Simulation summary

When beta-zinc oxalate is calculated with r2SCAN+rVV10, the average volume per atom is 10.1 Å3/atom.
We ran r2SCAN+rVV10 on barite-type barium fluoroberyllate and found that its average volume per atom is 13.4 Å3/atom. Experimentally, BaBeF4 (Pnma) has a volume of 13.86 Å³/atom (diffraction).
When tetragonal HfAu4 (I4/m) is calculated with r²SCAN, the average volume per atom is 17.8 Å3/atom.
We ran r2SCAN+rVV10 on orthorhombic Ag2CdSiS4 (Pmn2_1) and found that its average volume per atom is 21.9 Å3/atom.
We ran r²SCAN on orthorhombic Dy3AsS2 (Immm) and found that its average volume per atom is 22.1 Å3/atom.
When orthorhombic TiMoB2 (Pmc2_1) is calculated with r²SCAN, the average volume per atom is 10.3 Å3/atom.
When orthorhombic dicalcium silicide is calculated with r²SCAN, the average volume per atom is 27.5 Å3/atom.
We ran r²SCAN on tetragonal Nb2CrB2 (P4/mbm) and found that its average volume per atom is 11.4 Å3/atom.